AM05 predicts that C2SiTa (space group P63mc) (on the lattice of TiSiC2) has a density of states N(E) averaged over approximately EF ± 0.2 eV of 0.306 states/eV per atom. MACE-MPA-0 (machine-learned potential) predicts that Pb2ZrHfO6 (space group R3m) has a volume per atom of 15.0 A^3/atom. LDA predicts that NZr (space group F-43m) has a density of states at the Fermi energy of 0.350 states/eV per atom, a ⟨vF⟩ of 6.640 10⁵ m/s and a total energy with respect to the NaCl-type structure of 453.3 meV atom⁻¹. PET-OMat-S (machine-learned potential) predicts that HfTaN2 (space group P-6m2) has a ΔEf of -1.45 eV per atom. PET-OMat-S (machine-learned potential) gives P2PbRu (space group R3m) (at 6 GPa) a volume per atom of 21.5 A^3/atom. HSE06@PBE gives AlAs2Ga2Sb (space group I-4m2) a calculated Eg (direct) of 0.794 eV. GW (G0W0 from PBE) predicts that Br2PPb2Rb (space group P-6m2) has a calculated Eg (direct) of 0.648 eV. PBEsol gives CoF3 (space group R-3c) (+3.6% shear strain between [11-20] and [0001]) a density of states N(E) averaged over approximately EF ± 0.2 eV of 0.936 states/eV per atom, a spin polarisation near the Fermi level of -58.55 %, a maximum local spin moment of 1.725 Bohr magnetons and a shearing stress of 2.528 GPa. Measurements on unstrained CoF3 (R-3c) find an ordered moment of 4.4 μB (for Co, 4.2 K). PBE+D3(BJ) predicts that MoSeTe (space group P-6m2) (remark: doubtful) has an effective mass of electrons of 0.71 mₑ. r2SCAN gives Ba2O6SnTi (space group P4mm) (+4.5% shear strain between [001] and [100]) a ΔE vs. the undeformed cell of 9.228 meV atom⁻¹ and a shearing stress of 4.834 GPa. PBE predicts that La5O9Y (space group P3m1) (-1.2% biaxial strain in the (0001) plane) has a (0001) out-of-plane strain of 1.407 %. PBEsol gives MgZn5Te6 (space group Pmm2) an ε(0) of 11.0. r2SCAN gives ordered Sr0.5Ca0.5TiO3 (space group Amm2) (remark: doubtful) an avg. NN distance rNN of 2.016 Å and a mean distance between the Ca site and its first-shell neighbors of 2.434 Å. r2SCAN predicts that hexagonal close-packed Tc (+2.4% uniaxial strain along [1-100], other dimensions held) has a density of states N(E) averaged over approximately EF ± 0.2 eV of 1.002 states/eV per atom, a ⟨vF⟩ of 4.934 10⁵ m/s and a uniaxial stress σ (positive in tension) of 11.22 GPa. PBEsol gives Sr2NiMoO6 (space group Fm-3m) a calculated electronic band gap of 0.55 eV. Experimentally, Sr2NiMoO6 (I4/m) has a band gap of 2.1 eV (nanostructure, optical absorption). TPSS predicts that Ca2Ge (space group P63/mmc) (at 8 GPa) has a density of states N(E) averaged over approximately EF ± 0.2 eV of 0.074 states/eV per atom.